Computed values

* Na3Br3(ClO2)2 (space group C2/m): r2SCAN net magnetic moment μ 0.00 Bohr magnetons per atom
* hexagonal Cs2Pd3Bi3 (space group P-6m2): PBEsol calculated VBM–CBM gap 0.00 eV
* SrMgSn2O6 (space group R3): HSE06 net magnetic moment μ 0.00 Bohr magnetons per atom
* cubic PtCdIn (space group F-43m), compare: mixture: BEEF-vdW energy of formation ΔEf at the BEEF-vdW level -0.352 eV atom⁻¹, BEEF-vdW ensemble spread in E_form 0.091 eV atom⁻¹, uncertainty in the energy above the competing-phase mixture 29 meV atom⁻¹, fraction of the ensemble in which it is lower in energy than the mixture of competing phases 30 %
* monoclinic Ag2Mo2O7 (space group P21/c): r2SCAN+rVV10 volume 13.2 A^3/atom [observed: Ag2Mo2O7 (P-1): volume 13.37 Å³/atom (diffraction)]
* monoclinic Na7P5O16 (space group C2/c): r2SCAN+rVV10 crystal density 2.42 g/cm^3, cohesive energy 4.93 eV atom⁻¹
* NbOCl3·H2O (space group P21/m): r2SCAN highest Γ-point phonon frequency without LO–TO splitting 3634 cm-1, absolute Raman efficiency of the dominant line in the 700–1400 cm⁻¹ window 0.0 10⁻⁹ per cm and steradian, differential Raman cross-section per unit volume summed over all non-LO lines between 700 and 1400 cm⁻¹ 0.0 10⁻⁹ per cm and steradian
* orthorhombic CsSrPSeS3 (space group Pnma): r2SCAN+rVV10 volume 29.0 A^3/atom
* hexagonal Li2PtP (space group P63/mmc): a learned potential, on a structure that the potential relaxed and DFT didn't mean atomic volume of the structure optimised with a machine-learned potential and not with DFT 14.07 A^3/atom, ΔEf with both energy and relaxation from an ML potential instead of DFT -0.693 eV atom⁻¹, MLIP energy above competing phases (MLIP-relaxed structure, no DFT relaxation) 39 meV atom⁻¹
* rhombohedral Li4SeBr2 (space group R3m): r2SCAN+D4 net magnetic moment μ 0.00 Bohr magnetons per atom
* La4P3Se (space group Pm-3m): r2SCAN r2SCAN resistivity of a square wire of width 8 nm at 300 K 52.4 μΩ·cm
* RbAsS2 (space group C2/c): r2SCAN+rVV10 volume 30.4 A^3/atom
* LiPb2InSe4 (space group C2/m): r2SCAN clamped-ion dielectric permittivity ε(∞) 11.43
* tetragonal Ta5SnH4 (space group P-4m2): r2SCAN E_form -0.06 eV atom⁻¹
* trigonal Li5S2Cl (space group P3m1): LDA inverse absorption coefficient α⁻¹ at 30.4 nm from time-dependent density functional theory 658.4 nm, inverse absorption coefficient α⁻¹ at 58.4 nm from time-dependent density functional theory 23.7 nm, reflectance at a wavelength of 30.4 nm from time-dependent density functional theory 0.10 %, reflectance at a wavelength of 58.4 nm from time-dependent density functional theory 4.2 %, optical penetration depth at 30.4 nm divided by that at 58.4 nm 27.8
* cubic CsAgPdCl6 (space group F-43m): r2SCAN conduction-band effective mass 0.39 m_e
* L12 YPd3 (space group Pm-3m): PBEsol ω_log 12.2 meV, product λ⟨ω²⟩ of EPC constant and mean square phonon frequency 42 meV²
* hexagonal LiZnSb (space group P63mc): HSE06 calculated VBM–CBM gap 1.03 eV
* monoclinic HgZr(AsO4)2 (space group C2/m): r2SCAN modulus of elasticity in shear 28 GPa, Young's modulus 68 GPa
* In2Se3 (space group P21/m), temperature: 300: Boltzmann equation in PET-MAD, on a structure that the potential relaxed and DFT didn't proportion of lattice thermal conductivity due to interband phonon tunnelling at 300 K (Boltzmann transport, machine-learned interatomic potential) 8 %, τ_4ph⁻¹/τ_tot⁻¹ for heat-carrying phonons at T = 300 K (machine-learned potential, Boltzmann equation) 12 %, mean free path above which phonons carry half of the heat at 300 K (Boltzmann transport, machine-learned potential) 14.2 nm
* orthorhombic AuGe2SbTe4 (space group Cmmm): r2SCAN+rVV10, from the Fermi surface direction-averaged plasma frequency 3.86 eV
* fergusonite YNbO4 (space group C2/c): DD-r2SCANH with spin-orbit coupling calculated VBM–CBM gap 6.11 eV [observed: optical gap 4.4 eV (luminescence excitation spectrum)]
* rhombohedral TlIrBr6 (space group R-3m): rev-vdW-DF2 E_form -0.31 eV atom⁻¹
* rhombohedral PbBi2Nb2S4 (space group R-3m): r2SCAN+rVV10 volume 22.8 A^3/atom
* rock-salt LaP (space group Fm-3m), temperature: 300, doping: 20: PBEsol with spin-orbit coupling n-type conductivity mass at 300 K and a doping level of 10²⁰ cm⁻³ 0.20 m_e, inertial (conductivity) effective mass at 300 K with 10²⁰ holes/cm³ 0.48 m_e
* tetragonal HoTlIn6 (space group P4/mmm): a learned potential, Reuss's bound at 300 K, on a structure that the potential relaxed and DFT didn't Reuss-averaged bulk modulus BR at 300 K (ML potential) 43.5 GPa
* tetragonal PbBiAuF8 (space group I-4): r2SCAN volume 20.3 A^3/atom
* orthorhombic TaO(PO4) (space group Imm2): r2SCAN E_form -2.78 eV atom⁻¹
* monoclinic K2MoSe4 (space group P21/m): r2SCAN+rVV10 crystal density 3.80 g/cm^3, energy above the lowest-energy combination of other phases 11 meV atom⁻¹, cohesive energy 3.61 eV atom⁻¹
* orthorhombic KGe7As8P3 (space group Pmc21): r2SCAN+rVV10 E_form -0.10 eV atom⁻¹
* Li2ZnAl (space group F-43m): r2SCAN, from the optical spectrum free-carrier plasma energy 7.22 eV
* tetragonal KCu2AsS4 (space group I-42m): HSE06 calculated min. direct gap 1.88 eV